Compound  Space group  Case  Method  Remark  Result  experiment
tetragonal SnSrC  P4/nmm  -  PBEsol  -  electrical resistivity at 300 K 36.7 μΩ-cm  -
monoclinic TiZr2HfO8  Pm  +1% (001) biaxial strain  PBEsol  -  min. optical phonon freq. at Γ (imag. as negative) -78.49 cm⁻¹; one-third of the trace of the high-frequency dielectric tensor 3.412; polarization-averaged long-wavelength refractive index 1.847  -
monoclinic HgZn3Mg2O6  C2  -  r2SCAN  doubtful: the cell and its end members may not have kept one structure  E_mix (ref. Mg5HgO6 and Zn5HgO6, both C2/m) -3.065 meV per atom  -
rhombohedral SnGe8C  R3m  -  HISS  -  volume per atom 21.4 Å³ per atom  -
orthorhombic FeMn2B2  Cmmm  -  RPA@PBEsol  doubtful: it includes the strain energy of another functional's geometry  formation energy per atom -0.33 eV per atom  -
orthorhombic SrRa3S4  Cmmm  -  PBEsol  -  transverse acoustic velocity v_T in polycrystalline form 2.090 km/s; Θ_D (elastic) 216.3 K  -
Ba3Lu2O7  I4/mmm  +2% biaxial strain in the (110) plane  MACE-MPA-0 (machine-learned potential)  -  E_strained − E_unstrained 5.800 meV per atom; mean in-plane normal stress in the tension-positive convention 2.610 GPa  -
orthorhombic Hg2TeSe  Pmn21  -  r2SCAN+D3(BJ)  -  formation energy per atom -0.17 eV per atom  -
tetragonal In2Ir  P4/mmm  -  PBEsol  -  bulk modulus B 113 GPa  -
monoclinic Ti6Zr3CN2  C2/m  -  r2SCAN  -  average distance from Zr to its 2 nearest neighbors 2.341 Å  -
orthorhombic V6CN5  Amm2  -  PET-MAD-S 1.6 (machine-learned potential)  -  modulus of rigidity (Hill average) 159.7 GPa; Young's modulus E in the Hill approximation 400.6 GPa; Poisson's ratio (Hill) 0.254; polycrystalline longitudinal sound velocity 9.184 km/s; transverse acoustic velocity v_T in polycrystalline form 5.275 km/s; Θ_D (elastic) 828.1 K  -
tetragonal CuAuY  I4mm  -  r2SCAN  -  basal-plane ρλ 15.46 10⁻¹⁶ Ω m²; ρ × λ parallel to the c axis 15.18 10⁻¹⁶ Ω m²  -
orthorhombic MoWTaSi6  Fmm2  -  PET-MAD-S 1.6 (machine-learned potential)  -  formation energy per atom -0.37 eV per atom  -
monoclinic Ag2H6P2IBr  Pm  -  PBEsol  -  formation energy per atom -0.19 eV per atom  -
orthorhombic Au2Rb2Se3S  Amm2  -  r2SCAN  -  formation energy per atom -0.71 eV per atom  -
orthorhombic AlHI  Immm  -  PBEsol  without LO-TO splitting  highest phonon wavenumber at q = 0 (without LO–TO splitting) 3952 cm⁻¹  -
tetragonal SnSiGe2  P-4m2  -1.5% (001) biaxial strain  r2SCAN  -  computed band gap E_g 0.30 eV  -
trigonal TaSnTiSe6  P3m1  -1% (10-10) biaxial strain  rVV10  without LO-TO splitting  highest phonon wavenumber at q = 0 (without LO–TO splitting) 272 cm⁻¹  -
CaPbF4  P4/mmm  -  HSE06  -  density 5.746 g/cm3; average nearest-neighbor distance 2.436 Å; average distance from Ca to its 8 nearest neighbors 2.415 Å; average distance from Pb to its 8 nearest neighbors 2.539 Å  -
Al2PSb  R3m  +2.4% biaxial strain in the (0001) plane, other dimensions held  TASK  -  computed direct band gap 1.577 eV  -
tetragonal CsF2  I4/mmm  -  r2SCAN  -  min. optical phonon freq. at Γ (imag. as negative) 118.5 cm⁻¹  -
rhombohedral CdAgPdBa  R3m  at the lattice parameters of BaPdAgIn  PBEsol  -  mean density of states in a window of roughly ±0.2 eV centred on E_F 0.460 states/eV per atom; mean magnitude of the group velocity on the Fermi surface 5.836 10⁵ m/s; directionally averaged bare plasma frequency 4.590 eV; basal-plane Drude plasma energy ħω_p 5.173 eV; intraband plasma energy for polarisation parallel to the c axis 3.112 eV; directionally averaged resistivity–mean free path product 16.98 10⁻¹⁶ Ω m²  -
BaPdPt2O6  Cmmm  -  r2SCAN  -  volume per atom 12.9 Å³ per atom  -
CsCl-type CdO  -  -  r2SCAN  -  volume per atom 12.2 Å³ per atom  CdO (Fm-3m): volume = 12.94 Å³/atom (diffraction)